## GaCo3 [No. 194], dilute Pt dopant
DFT (r2SCAN) results
dissolution energy of platinum: -0.69 eV
ΔH_sol(Pt) at saturation: 0.44 eV
Pt solute misfit volume ΔV: 3.3 Å3

## Cu2GeTe2S [No. 44], (010) face
RPBE results
remark: relaxed again to a volume 9% larger than its try's
RPBE adsorption energy of H: 0.54 eV
adsorption energy of OOH calculated with the RPBE functional: 4.35 eV
RPBE ΔΔE_ads (H − OOH): -3.81 eV

## PtAsSe [Pbcn]
HSE06+D3 results
E_form: -0.4 eV/atom

## Sc3AsTe3 [I4132]
r2SCAN+rVV10 results
E_form: -1.5 eV/atom

## Mg3Ca4H14 [No. 189]
DD-RSH-CAM results
calculated E_gap: 5.3 eV

## LaZnGa3 [I4mm]
DFT (r2SCAN) results
calculated E_gap: 0.0 eV

## Ho2Co2Ga [Immm], (114) surface
DFT (r2SCAN) results
work function Φ: 3.3 eV

## double perovskite Ba2ScTaO6 [Fm-3m]
evGW0 results
calculated E_gap: 5.5 eV
observed: band gap = 4.66 eV (powder, diffuse reflectance)